alpha-Na2MgPb: theory against experiment

Volume. Calculations give 28.3 Å³/atom with PBEsol, 29.62 Å³/atom with LAK, 28.45 Å³/atom with r2SCAN, 28.33 Å³/atom with PET-OMAD-S (machine-learned potential), 26.99 Å³/atom with LDA, 27.86 Å³/atom with r2SCAN+rVV10, 28.52 Å³/atom with optB86b-vdW, 29.39 Å³/atom with PBE, 27.6 Å³/atom with SevenNet-l3i5+D3(BJ) (machine-learned potential), 29.05 Å³/atom with MACE-MPA-0 (machine-learned potential) and 29.26 Å³/atom with TPSS. Experiment gives 28.75 Å³/atom (293 K, diffraction).

Band gap. Calculations give 0.00 eV with LAK, 0.00 eV with LDA, 0.00 eV with TPSS, 0.00 eV with optB86b-vdW, 0.00 eV with PW91, 0.00 eV with r2SCAN+rVV10, 0.00 eV with PBE, 0.00 eV with r2SCAN+SOC, 0.00 eV with WC, 0.00 eV with r2SCAN, 0.00 eV with WC+SOC, 0.00 eV with HSE06+D3(BJ), 0.00 eV with PBEsol and 0.00 eV with HSE06. Experiment gives 0 eV (metallic, no gap).

Lattice constant a. Calculations give 5.144 Å with PBE, 5.086 Å with r2SCAN and 5.084 Å with PBEsol. Measurements give 5.11 Å (single crystal, 293 K, single-crystal X-ray diffraction).

Lattice constant c. Calculations give 10.21 Å with PBE, 10.06 Å with PBEsol and 10.1 Å with r2SCAN. Measurements give 10.171 Å (single crystal, 293 K, single-crystal X-ray diffraction).